Within PBEsol, V3TaC4 (Pm-3m) is found to have a lattice constant a of 4.222 angstrom, a density of 8.425 g cm⁻³ and a mean NN distance of 2.111 angstrom.
Within LDA, SnGeSe4 (P-3m1) (remark: doubtful: it relaxed to a cell whose proportions differ from the given one's by over 8%) is found to have a V/N of 23 Å³ per atom.
Within PET-OMat-S (machine-learned potential), Ru2Pd3Si10 (I4/mmm) is found to have a lowest optical phonon frequency at Γ (imaginary shown as negative) of 29.80 1/cm.
gray selenium (Se) (at 0.5 GPa) was studied in HSE06@PBE, where its computed direct gap Eg,dir equals 0.985 eV. When Se (P3221) at ambient pressure is measured, the smallest direct gap is 1.95 eV (at an unstated temperature).
Within SevenNet-0 (machine-learned potential), ordered Mg0.4Cd0.6O (R3m) is found to have a V/N of 15 Å³ per atom.
Within GFN1-xTB (tight binding), ordered W0.25Mo0.75S1.5Se0.5 (Cm) (at 6 GPa) is found to have a computed direct gap Eg,dir of 1.490 eV.
Within PBEsol, ordered CaZr0.5Ti0.5O3 (Pmm2) is found to have a formation energy from the elements of -3.2 eV atom⁻¹.
Within MACE-MPA-0 (machine-learned potential), ordered SrZr0.5Hf0.5O3 (Amm2) (remark: without LO-TO splitting) is found to have an ω_max(Γ) of 783 1/cm.